{"compound": "FePt3B2", "space_group": "No. 42", "system": "constrained to the FeNi3B2 lattice", "method": "r²SCAN", "magnetic moment per atom [μB/atom]": 0.34}
{"compound": "CoCu2In2", "space_group": "No. 156", "system": "under an applied pressure of 16 GPa", "method": "r²SCAN", "magnetic moment per atom [μB/atom]": 0.27}
{"compound": "ScCuMnGe2", "space_group": "No. 119", "method": "DFT-LDA", "magnetic moment per atom [μB/atom]": 0.49}
{"compound": "D019 Mn3Ge", "system": "under biaxial strain of +2.4% in the (11-20) plane", "method": "r²SCAN", "magnetic moment per atom [μB/atom]": 2.71, "experiment": "unstrained Mn3Ge (D0_22, I4/mmm): saturation moment per atom 0.23 μB (298 K, composition Mn3.4Ge)"}
{"compound": "Fe3Ge", "space_group": "Fm-3m", "system": "+2% biaxial strain in the (110) plane", "method": "GGA-PBEsol", "magnetic moment per atom [μB/atom]": 1.31, "experiment": "unstrained Fe3Ge (Fm-3m): saturation moment per atom 1.323 μB (saturation magnetisation)"}
{"compound": "MnNi2O6", "space_group": "No. 162", "method": "MGGAC", "magnetic moment per atom [μB/atom]": 0.33}
{"compound": "Co2PdPt5", "space_group": "No. 139", "method": "AM05", "magnetic moment per atom [μB/atom]": 0.74}
{"compound": "Sc2Ti3Ir", "space_group": "No. 166", "method": "r2SCAN+SOC", "magnetic moment per atom [μB/atom]": 0.68}
{"compound": "Ag2FeSnS4", "space_group": "No. 42", "method": "AM05+U", "magnetic moment per atom [μB/atom]": 0.00}
{"compound": "IrNi7", "space_group": "No. 225", "method": "PBEsol+SOC", "magnetic moment per atom [μB/atom]": 0.50}
{"compound": "VPt", "space_group": "Pm-3m", "method": "GGA-PBEsol", "magnetic moment per atom [μB/atom]": 0.97}
{"compound": "Co3N", "space_group": "P6322", "method": "r²SCAN", "magnetic moment per atom [μB/atom]": 0.93}
{"compound": "MgNiPtZn", "space_group": "No. 216", "system": "constrained to the MgIrPtZn lattice", "method": "GGA-PBEsol", "magnetic moment per atom [μB/atom]": 0.00}
{"compound": "MnSi2", "space_group": "No. 123", "method": "rVV10", "magnetic moment per atom [μB/atom]": 0.16}
{"compound": "Mn2FePb", "space_group": "No. 216", "method": "PBEsol+SOC", "remark": "not the ground state", "magnetic moment per atom [μB/atom]": 2.23}
{"compound": "Co3Si2", "space_group": "No. 166", "system": "constrained to the Co3Ge2 lattice", "method": "GGA-PBEsol", "magnetic moment per atom [μB/atom]": 0.18}
{"compound": "rhombohedral LaFeO3", "space_group": "R-3c", "system": "-3% uniaxial strain along [0001]", "method": "r2SCAN+rVV10", "magnetic moment per atom [μB/atom]": 0.93, "experiment": "unstrained LaFeO3 (orthorhombic perovskite, Pnma): saturation moment per atom 0.0088 μB (single crystal, in a saturating field, weak ferromagnetic moment of canted antiferromagnet, bulk)"}
{"compound": "TiV2Sn", "space_group": "No. 40", "system": "constrained to the TiNb2Sn lattice", "method": "revTPSS", "magnetic moment per atom [μB/atom]": 0.47}
{"compound": "NaCrTiS4", "space_group": "Cm", "method": "PBEsol+SOC", "magnetic moment per atom [μB/atom]": 0.43}
{"compound": "AgFeS2", "space_group": "No. 82", "method": "DFT-LDA", "magnetic moment per atom [μB/atom]": 0.00}
{"compound": "MnRh2Ga", "space_group": "No. 225", "system": "-1.5% [001] uniaxial strain", "method": "r²SCAN", "magnetic moment per atom [μB/atom]": 1.09}
{"compound": "CoMn3Ni4", "space_group": "No. 123", "method": "GGA-PBEsol", "remark": "not the ground state", "magnetic moment per atom [μB/atom]": 0.96}
{"compound": "MnWV4", "space_group": "No. 216", "method": "TPSS", "magnetic moment per atom [μB/atom]": 0.30}
{"compound": "Fe7CoN2", "space_group": "No. 139", "method": "GGA-PBEsol", "remark": "doubtful: two programs disagree under PBEsol", "magnetic moment per atom [μB/atom]": 1.48}
{"compound": "FeIr5", "space_group": "No. 65", "method": "v2-sregTM", "magnetic moment per atom [μB/atom]": 0.00}
{"compound": "VNi2Sn", "space_group": "No. 225", "system": "constrained to the NbNi2Sn lattice", "method": "PBEsol+SOC", "magnetic moment per atom [μB/atom]": 0.26}
{"compound": "CrGe", "space_group": "No. 198", "method": "HISS", "magnetic moment per atom [μB/atom]": 1.94}
{"compound": "RuAuF6", "space_group": "No. 148", "method": "r²SCAN", "remark": "not the ground state", "magnetic moment per atom [μB/atom]": 0.38}
{"compound": "CoNi8", "space_group": "No. 139", "method": "HISS", "magnetic moment per atom [μB/atom]": 0.93}
{"compound": "FeGeF6", "space_group": "No. 148", "method": "LDA+U", "magnetic moment per atom [μB/atom]": 0.50}
{"compound": "ScNbMn2", "space_group": "No. 123", "method": "r2SCAN+SOC", "magnetic moment per atom [μB/atom]": 1.18}
{"compound": "CoGa2Se4", "space_group": "No. 121", "system": "under biaxial strain of +0.75% in the (001) plane", "method": "HSE", "magnetic moment per atom [μB/atom]": 0.00}